RhVO₄ in Cmcm, orthorhombic / r2SCAN meta-GGA / volume: 12.0 Å³ per atom
PtHg₂ (11-21) surface in P-62m, hexagonal, slab: large / learned potential, on a structure that it relaxed and DFT didn't / E_ads(O) from an ML potential on its own relaxed geometry without DFT relaxation: 1.66 eV / E_ads of OH (MLIP energy and geometry, no DFT relaxation): 0.66 eV / MLIP adsorption energy of O relative to that of OH (MLIP-relaxed structure, no DFT relaxation): 1.00 eV
LiZnIn₇Te₈ in R3m, rhombohedral / r²SCAN+rVV10 / magnetic moment per atom: 0.00 μB/atom
LiHfPtAl in F-43m, cubic / r2SCAN meta-GGA / E_f: -0.95 eV atom⁻¹
Hg₂CdZnTe₄ in I-42m, tetragonal / r²SCAN+rVV10 / modulus of rigidity (G): 16 GPa / modulus of elasticity in tension: 42 GPa
perovskite YMnO₃ / r²SCAN+U / magnetic moment per atom: 0.80 μB/atom [lab value: YMnO3 (hexagonal, P63cm): saturation moment per atom = 0.04 μB (in a saturating field, average per Mn over oxygen-deficient strained film on Al2O3 with coexisting ferromagnetic and antiferromagnetic regions, SQUID magnetometry)]
MgAl₂O₄ in P4₁22, tetragonal / r2SCAN meta-GGA / volume: 9.3 Å³ per atom [lab value: MgAl2O4 (Fd-3m): volume = 9.42 Å³/atom (diffraction)]
Rb₆In₂NHS₅ in P1, triclinic, start: r²SCAN / G₀W₀@r²SCAN / minimum over k of Ec(k) − Ev(k) in r2SCAN-based G0W0: 3.75 eV / Eg,dir − Eg (G0W0 on r2SCAN): 0.04 eV
Mg₁₈GeSe₆S₁₃ in R-3, rhombohedral, P at the S position (P_S) / the study of a defect (r²SCAN+rVV10, against HSE06's band edges, with one trapped carrier's self-interaction removed) / defect formation energy at mid-gap under the most favorable growth conditions: 1.16 eV
Sc₂Hf₄Ta₂C₇ in P-3m1, trigonal / r2SCAN meta-GGA / ρ: 10.64 g/cm³ / decomposition energy (negative if stable): 9 meV/atom / atomisation energy per atom: 7.78 eV atom⁻¹ / DOS at the Fermi level: 0.23 per eV per atom
Cu2CdSnTe2S2 in Fmm2 / the study of doping limits (r²SCAN+rVV10, against HSE06's band edges) / EC − EF at the n-type doping limit: 0.16 eV / EF − EV at the p-type doping limit: -0.11 eV
Tm₃Ni₆Cu₂ in Im-3m, cubic, C at an interstitial site (Cᵢ) / r2SCAN meta-GGA (remark: 4f moments left out) / interstitial carbon binding energy: 0.93 eV / relaxation volume of one C interstitial: -2.7 Å³ / change in total cell magnetisation on addition of one carbon atom: 0.00 Bohr magnetons
olivine-type Mn₂GeTe₄ (201) surface / r²SCAN+rVV10 / surface energy per unit area: 0.49 J m⁻²
calcite-type AlBO₃ / r²SCANh / magnetic moment per atom: 0.00 μB/atom
Tl₄S₃ in Pnma, orthorhombic / r2SCAN meta-GGA / ρ: 7.32 g/cm³ / decomposition energy (negative if stable): 18 meV/atom / atomisation energy per atom: 2.82 eV atom⁻¹ [lab value: Tl4S3 (monoclinic, P21/c): density = 7.8 g/cm³]
Ta₈InTe in P4/nmm, tetragonal / r²SCAN+rVV10 / Wulff shape elongation: 1 / flatness of the minimum-surface-energy crystal shape: 7.13 / relative area of the most exposed facet family in the Wulff construction: 79 % / mean surface energy of the equilibrium morphology: 0.69 J m⁻² / formation energy of a 5-nanometer particle: 0.117 eV atom⁻¹ / sphericity of the equilibrium crystal shape: 0.52